First-principles data

wurtzite gallium monophosphide, under biaxial strain of +2% in the (10-10) plane; vdW-DF-cx; theoretical minimum vertical band gap: 1.204 eV; vs experiment: GaP (wurtzite, P63mc): band gap 2.13 eV (nanostructure, 4 K)
ScGa$_{3}$Al$_{2}$N$_{6}$ (No. 156); HSE06+D3(BJ)-ATM; theoretical minimum vertical band gap: 3.867 eV
Ga$_{3}$Al$_{3}$P$_{2}$As$_{4}$ (No. 156), shear strain of +1.12% between the [1-100] and [0001] directions; DFT-PBEsol (remark: doubtful); electron effective mass: 0.10 mₑ
CrMoN$_{2}$ (No. 164); PET-OMat-S (machine-learned potential); volume per atom: 9 Å^3/atom
MnFeCo$_{6}$ (No. 123); MEAM (force field) (remark: without LO-TO splitting); maximum zone-center phonon frequency (no LO-TO splitting): 274 cm-1
LaLuTaNbO$_{8}$ (No. 3), under biaxial strain of -1% in the (010) plane; AM05; electron effective mass: 2.35 mₑ
SrPbZr$_{2}$O$_{6}$ (No. 25), lattice fixed to that of CaPbZr$_{2}$O$_{6}$; HSE06@PBE; theoretical electronic band gap: 4.8 eV
Cd$_{2}$ZnS$_{3}$ (No. 156), lattice fixed to that of Cd$_{2}$ZnSe$_{3}$; PBE+D3; theoretical electronic band gap: 0.9 eV
Ti$_{3}$CoSi$_{3}$Ge (No. 6); DFT-PBE; N(E) within ~0.2 eV of E$_{F}$: 0.612 states/eV per atom
Mn$_{2}$Ag$_{4}$GaSi (No. 166); DFT-PBEsol; N(E) within ~0.2 eV of E$_{F}$: 0.333 states/eV per atom; spin polarization near the Fermi level: -13.86 %; maximum site-projected spin moment: 3.761 Bohr magnetons
MgNi$_{2}$O$_{4}$ (No. 70), lattice fixed to that of MgMn$_{2}$O$_{4}$; SCAN; net magnetic moment μ: 0.0 μB/atom
Ta$_{2}$Br (No. 12); DFT-PBEsol; volume per atom: 19 Å^3/atom
cubic tungstia; AM05 (remark: without LO-TO splitting); maximum zone-center phonon frequency (no LO-TO splitting): 574 cm-1
aluminium antimonate (No. 4), under an applied pressure of 1.5 GPa; r²SCAN+D3(BJ); theoretical minimum vertical band gap: 3.357 eV
wurtzite aluminium nitride; revPBE+D3 (remark: without LO-TO splitting); maximum zone-center phonon frequency (no LO-TO splitting): 728 cm-1; vs experiment: AlN (F-43m): highest zone-centre phonon 646 cm⁻¹ (film, infrared spectroscopic ellipsometry)
Pb$_{3}$HfTi$_{2}$O$_{9}$ (No. 99); SevenNet-l3i5 (machine-learned potential) (remark: doubtful: it relaxed to a cell whose proportions differ from the given one's by over 8%; without LO-TO splitting); maximum zone-center phonon frequency (no LO-TO splitting): 871 cm-1
GaAl2PAs2 (P3m1), +1.5% biaxial strain in the (0001) plane; DFT-PBE; perpendicular strain ε$_{⊥}$ along the (0001) normal: -0.680 %
Y2FeAlO6 (Fm-3m), at 20 GPa; revPBE; N(E) within ~0.2 eV of E$_{F}$: 0.349 states/eV per atom; spin polarization near the Fermi level: -99.99 %; maximum site-projected spin moment: 0.836 Bohr magnetons
Ta3NbO10 (Pm), +3% biaxial strain in the (100) plane; PET-OMAD-S (machine-learned potential); volume per atom: 14 Å^3/atom
Hf$_{2}$P$_{3}$I$_{3}$ (No. 6), (001)-plane biaxial strain: +1.6%, cell clamped out of plane; PBE+D3(BJ); theoretical electronic band gap: 0.0 eV
RbSrBr$_{2}$I (No. 123); PBE+D3(BJ); volume per atom: 45 Å^3/atom
WMoS$_{2}$Se$_{2}$ (No. 187), under biaxial strain of -3% in the (0001) plane; PBE+D3(BJ); strain energy per atom: 29.37 meV atom⁻¹; mean in-plane stress σ$_{∥}$ (positive = tensile): -8.774 GPa
hcp Ru (P63/mmc), at 12 GPa; DFT-PBEsol; N(E) within ~0.2 eV of E$_{F}$: 0.758 states/eV per atom
TaNbO$_{5}$ (No. 107); HSE06@PBE; theoretical minimum vertical band gap: 3.176 eV
Mo$_{6}$PtAl (No. 200), +1.5% [111] uniaxial strain; MACE-MPA-0 (machine-learned potential); volume per atom: 16 Å^3/atom
SnSe, sheet; DFT-PBE (remark: doubtful); CBM depth below vacuum: 3.1 eV
WTi$_{3}$Si$_{4}$ (No. 25); LAK; volume per atom: 15 Å^3/atom
molybdenum (No. 229); DFT-PBEsol; mean Fermi velocity ⟨v$_{F}$⟩: 7.888 10⁵ m/s; G$_{H}$: 124.0 GPa; aggregate Young's modulus Y (VRH): 323.7 GPa; stiffness matrix element C11: 488.1 GPa; stiffness matrix element C12: 172.0 GPa; stiffness matrix element C44: 105.3 GPa; vs experiment: shear modulus 117 GPa (297 K), Young's modulus 324 GPa (bcc, 298 K), C11 441 GPa (bcc, single crystal, 300 K, adiabatic), C12 176 GPa (single crystal, 293 K, ultrasonic), C44 109 GPa (bcc, single crystal, 300 K)
ScIn$_{3}$O$_{6}$ (No. 146), under biaxial strain of +0.8% in the (0001) plane; LAK; electron effective mass: 0.29 mₑ
Pd$_{3}$RuGe$_{2}$Si$_{2}$ (No. 6); AM05; N(E) within ~0.2 eV of E$_{F}$: 0.275 states/eV per atom
LaY$_{2}$ScO$_{6}$ (No. 156); HSEsol; theoretical minimum vertical band gap: 5.278 eV
HfTiCo3GeSi3 (Pm); DFT-PBEsol; volume per atom: 13 Å^3/atom